{"compound": "ZrSiSe", "space_group": "P4/nmm", "method": "GGA-PBE", "bulk modulus [GPa]": 75, "lab value": "bulk modulus = 80 GPa (tetragonal P4/nmm, 298 K, Birch-Murnaghan fit, B0' = 16, high-pressure synchrotron XRD)"}
{"compound": "monoclinic AlSc2N3", "space_group": "C2/m", "method": "PET-OMat-S (machine-learned potential)", "bulk modulus [GPa]": 209}
{"compound": "cubic Al4P3N", "space_group": "P-43m", "method": "PET-MAD-S 1.6 (machine-learned potential)", "bulk modulus [GPa]": 104}
{"compound": "cubic rubidium hexachloroplumbate (Rb2PbCl6)", "space_group": "Fm-3m", "method": "r2SCAN meta-GGA", "bulk modulus [GPa]": 14}
{"compound": "tetragonal TiLiO3", "space_group": "P4mm", "method": "MACE-MPA-0 (machine-learned potential)", "bulk modulus [GPa]": 113}
{"compound": "rhombohedral GaInS3", "space_group": "R-3", "method": "GGA-PBE", "bulk modulus [GPa]": 76}
{"compound": "monoclinic Cu6SbAsS8", "space_group": "Pm", "method": "PET-OMAD-S (machine-learned potential)", "bulk modulus [GPa]": 79}
{"compound": "trigonal AlSc5N6", "space_group": "P-3m1", "method": "MACE-MPA-0 (machine-learned potential)", "bulk modulus [GPa]": 206}
{"compound": "orthorhombic PdPtGeSi", "space_group": "Pmn2_1", "method": "PET-OMat-S (machine-learned potential)", "bulk modulus [GPa]": 145}
{"compound": "orthorhombic ordered Mo0.25W0.75Te2", "space_group": "Imm2", "method": "rev-vdW-DF2", "bulk modulus [GPa]": 39}
{"compound": "rock-salt InN", "space_group": "Fm-3m", "method": "PET-MAD-S 1.6 (machine-learned potential)", "bulk modulus [GPa]": 187, "lab value": "bulk modulus = 170 GPa"}
{"compound": "YCd4SbO4", "space_group": "P4/mmm", "method": "r2SCAN meta-GGA", "bulk modulus [GPa]": 88}
{"compound": "orthorhombic PtIrSi2", "space_group": "Pmn2_1", "method": "PET-OMat-S (machine-learned potential)", "bulk modulus [GPa]": 202}
{"compound": "cubic cesium hexafluorogermanate (Cs2GeF6)", "space_group": "Fm-3m", "method": "GGA-PBE", "bulk modulus [GPa]": 15}
{"compound": "rhombohedral ordered Sc0.5Al0.5N", "space_group": "R-3m", "method": "PET-OMAD-S (machine-learned potential)", "bulk modulus [GPa]": 226}
{"compound": "tetragonal Co8NbTi3", "space_group": "P-4m2", "method": "PET-OMat-S (machine-learned potential)", "bulk modulus [GPa]": 184}
{"compound": "c-silicon", "system": "at 1.5 GPa", "method": "GFN1-xTB (tight binding)", "bulk modulus [GPa]": 94, "lab value": "Si (diamond, Fd-3m) at ambient pressure: bulk modulus = 98 GPa"}
{"compound": "cubic AlLi2Ti", "space_group": "Fm-3m", "method": "RPBE", "bulk modulus [GPa]": 58}
{"compound": "cubic Sn2Ag", "space_group": "Fm-3m", "method": "MACE-MPA-0 (machine-learned potential)", "bulk modulus [GPa]": 51}
{"compound": "NaCl-type indium arsenide", "method": "SevenNet-l3i5 (machine-learned potential)", "bulk modulus [GPa]": 58, "lab value": "bulk modulus = 40.6 GPa (rock-salt, high-pressure phase, extrapolated to zero pressure, EDXD)"}
{"compound": "cubic rubidium niobate (RbNbO3)", "space_group": "Pm-3m", "method": "GGA-PBEsol", "bulk modulus [GPa]": 188}
{"compound": "MoRuN2", "space_group": "C2/c", "method": "MACE-MPA-0 (machine-learned potential)", "bulk modulus [GPa]": 332}
{"compound": "tetragonal AlIn2As3", "space_group": "I-4m2", "method": "MACE-MPA-0 (machine-learned potential)", "bulk modulus [GPa]": 59}
{"compound": "W3CrFe8", "space_group": "P3m1", "method": "SevenNet-0 (machine-learned potential)", "bulk modulus [GPa]": 258}